formula & space group & case & method & remark & theoretical minimum direct band gap [eV] & experimental value \\
\hline
Y2GeO5 & C2/c & -2.4% biaxial strain in the (100) plane & DFT (PBEsol) & - & 4.067 & - \\
Si2SnGeO8 & Cmm2 & - & DFT (PBEsol) & - & 2.393 & - \\
hexagonal delafossite copper scandium oxide & - & - & DFT (PBEsol) & - & 2.345 & CuScO2 (3-layer polytype, R-3m): optical gap = 3.88 eV (powder, UV-vis absorption spectra) \\
θ-alumina & - & - & DFT (PBEsol) & - & 4.796 & Al2O3 (α, R-3c): band gap = 8.8 eV (direct) \\
yttrium(III) selenide & R-3m & - & r²SCAN+rVV10 & - & 2.481 & - \\
beta-germanium nitride & P63/m & - & HSEsol & - & 3.639 & - \\
gallium arsenide & R-3m & - & DFT (PBEsol) & doubtful: the gap is so narrow that the bands may be crossed or inverted & 0.406 & GaAs (cubic, F-43m): band gap = 1.42 eV (direct) \\
O5 S1 Ti1 & Pnma & +3% shear strain between [100] and [001] & DFT-LDA & - & 2.063 & - \\